{"formula": "TiFe", "sg": "Pm-3m, No. 221", "case": "+2.4% isotropic strain within the (001) plane", "xc": "DFT-PBE", "volume [Å^3/atom]": 13.4, "observed": "unstrained TiFe (Pm-3m): volume 13.18 Å³/atom (diffraction)"}
{"formula": "ZrTiV2Si4", "sg": "Pmm2, No. 25", "xc": "AM05", "remark": "doubtful: it includes the strain energy of another functional's geometry", "enthalpy of formation [eV per atom]": -0.50}
{"formula": "TaS2", "case": "freestanding sheet, both in-plane lattice constants changed by +0.8%", "xc": "DFT (LDA)", "N(E) within ~0.2 eV of EF [states/eV per atom]": 0.502, "strain energy [meV atom⁻¹]": 1.467, "mean in-plane 2D stress (positive = tensile) [N/m]": 0.976}
{"formula": "NaLiNb2O6", "sg": "R3", "case": "-0.8% uniaxial strain along [0001]", "xc": "DFT-PBEsol", "hole conductivity effective mass (directional harmonic mean) [m₀]": 2.549, "strain energy [meV atom⁻¹]": 0.448, "applied uniaxial stress (σ > 0 for tension) [GPa]": -1.379}
{"formula": "CsICl2", "sg": "R-3m, No. 166", "case": "+3% [0001]/[1-100] shear strain", "xc": "MACE-MPA-0 (machine-learned potential)", "frequency of the lowest Γ-point optical mode (negative values denote imaginary frequencies) [cm⁻¹]": 28.08}
{"formula": "MgHgI4", "sg": "P-4m2", "xc": "PBE+D3", "remark": "doubtful", "hole conductivity effective mass (directional harmonic mean) [m₀]": 0.913}
{"formula": "Tl3PBr6", "sg": "Fm-3m, No. 225", "xc": "GLLB-SC", "computed energy gap [eV]": 1.30}
{"formula": "Ge5SiN8", "sg": "I-4, No. 82", "xc": "LAK", "remark": "doubtful", "hole conductivity effective mass (directional harmonic mean) [m₀]": 1.497}
{"formula": "RuCu2Al", "sg": "Fm-3m, No. 225", "xc": "DFT-PBEsol", "theoretical density [g/cm^3]": 8.435, "mean NN distance [Å]": 2.536, "lattice parameter a [Å]": 5.857, "mean bond length between the Ru site and its 8 nearest neighbours [Å]": 2.536}
{"formula": "HgIn2Se4", "sg": "Aem2", "xc": "DFT-PBE", "remark": "doubtful", "hole conductivity effective mass (directional harmonic mean) [m₀]": 0.569}
{"formula": "L12 Pd3Fe", "sg": "Pm-3m, No. 221", "xc": "DFT-PBEsol", "remark": "doubtful", "N(E) within ~0.2 eV of EF [states/eV per atom]": 0.945}
{"formula": "Co2PdNi", "sg": "R-3m, No. 166", "case": "-1% isotropic strain within the (0001) plane", "xc": "EAM (force field)", "strain energy [meV atom⁻¹]": 2.438, "⟨σ∥⟩ (tension positive) [GPa]": -3.282}
{"formula": "InAlPAs", "sg": "Pmm2, No. 25", "xc": "DFT-PBEsol", "lattice parameter a [Å]": 4.078, "unit-cell parameter b [Å]": 4.087, "unit-cell edge length c [Å]": 17.29, "theoretical density [g/cm^3]": 4.282, "mean NN distance [Å]": 2.485, "shortest center-to-vertex distance in the P coordination polyhedron [Å]": 2.400}
{"formula": "TiTaAlC", "sg": "P63mc, No. 186", "xc": "optB88-vdW", "remark": "doubtful: it includes the strain energy of another functional's geometry", "enthalpy of formation [eV per atom]": -0.74}
{"formula": "WPt2S6", "case": "freestanding sheet", "xc": "DFT-PBE", "vacuum work function [eV]": 4.98}
{"formula": "W2MoS4Se2", "case": "freestanding sheet, both in-plane lattice constants changed by +1%", "xc": "GFN1-xTB (tight binding)", "effective mass of electrons [m₀]": 0.47}
{"formula": "Ti3Al5", "sg": "Pmmm", "case": "-2% uniaxial strain along [100]", "xc": "SevenNet-l3i5 (machine-learned potential)", "strain energy [meV atom⁻¹]": 1.609, "applied uniaxial stress (σ > 0 for tension) [GPa]": -1.564}
{"formula": "Ti2S2SeTe", "case": "sheet, on the lattice of Zr2S2SeTe", "xc": "DFT-PBEsol", "IP [eV]": 5.18}
{"formula": "Ge3Si5", "sg": "Amm2", "case": "+2% biaxial strain in the (100) plane", "xc": "Tersoff (force field)", "strain energy [meV atom⁻¹]": 9.695, "⟨σ∥⟩ (tension positive) [GPa]": 3.594}
{"formula": "cubic SrHfO3", "sg": "Pm-3m", "xc": "PET-MAD-S 1.6 (machine-learned potential)", "isotropic shear modulus μ (Hill approximation) [GPa]": 106.2, "VRH Young's modulus [GPa]": 262.8, "elastic constant C11 [GPa]": 362.7, "elastic constant C12 [GPa]": 69.18, "elastic constant C44 [GPa]": 85.31, "Poisson's ratio νH in the Hill approximation": 0.238, "observed": "SrHfO3 (orthorhombic perovskite, Pnma): shear modulus 87.9 GPa (ceramic, 298 K, 91% dense, ultrasonic pulse-echo), Young's modulus 220 GPa (ceramic, 298 K, 91% dense, ultrasonic pulse-echo)"}
{"formula": "TiMoN2", "sg": "Pmm2", "xc": "SevenNet-l3i5 (machine-learned potential)", "frequency of the lowest Γ-point optical mode (negative values denote imaginary frequencies) [cm⁻¹]": 109.8}
{"formula": "CsPbI2Br", "sg": "P4/mmm, No. 123", "xc": "revPBE", "remark": "doubtful: it includes the strain energy of another functional's geometry", "total energy with respect to the Pmmm structure [meV atom⁻¹]": -34.89}
{"formula": "ScMn4Al8", "sg": "I4/mmm, No. 139", "case": "+1.5% uniaxial deformation along [100], cell otherwise fixed", "xc": "WC", "N(E) within ~0.4 eV of EF [states/eV per atom]": 0.675}
{"formula": "alpha-Ti3AlC2", "xc": "DFT-r2SCAN", "N(E) within ~0.4 eV of EF [states/eV per atom]": 0.300}
{"formula": "CoAg2Cu5", "sg": "P3m1", "case": "-0.75% uniaxial strain along [1-100]", "xc": "EAM (force field)", "strain energy [meV atom⁻¹]": 0.159, "applied uniaxial stress (σ > 0 for tension) [GPa]": -0.526}
{"formula": "Mg2ZrGeO6", "sg": "R3, No. 146", "xc": "DFT-r2SCAN", "computed Eg (direct) [eV]": 4.923}
{"formula": "Hf2ZrSnS8", "sg": "I-42m, No. 121", "xc": "DFT-r2SCAN", "theoretical density [g/cm^3]": 5.467, "mean NN distance [Å]": 2.484, "lattice parameter a [Å]": 6.189, "unit-cell edge length c [Å]": 13.06, "mean bond length between the S site and its 2 nearest neighbours [Å]": 2.527}
{"formula": "Al2O3", "sg": "R-3, No. 148", "case": "-1% uniaxial deformation along [0001]", "xc": "DFT-r2SCAN", "mean electronic dielectric constant ε∞": 2.978, "n∞ (orientational average)": 1.726, "birefringence Δn (ne − no)": -0.044, "observed": "unstrained Al2O3 (amorphous): electronic permittivity 3.2; unstrained Al2O3 (corundum, R-3c): refractive index 1.76 (average value), size of the birefringence 0.008 (single crystal, visible)"}
{"formula": "PbSrHfZrO6", "sg": "F-43m, No. 216", "xc": "LAK", "remark": "doubtful: it includes the strain energy of another functional's geometry", "enthalpy of formation [eV per atom]": -3.25}
{"formula": "B4SbP3", "sg": "P-43m, No. 215", "xc": "PET-OMat-S (machine-learned potential)", "volume [Å^3/atom]": 13.2}
{"formula": "GaAl2NAs2", "sg": "P3m1, No. 156", "xc": "PET-MAD-S 1.6 (machine-learned potential)", "elastic constant C44 [GPa]": 41.10}
{"formula": "SnZrSi2O8", "sg": "P3m1, No. 156", "xc": "MACE-MPA-0+D3(BJ) (machine-learned potential)", "remark": "without LO-TO splitting", "highest phonon wavenumber at q = 0 (without LO–TO splitting) [cm⁻¹]": 1097}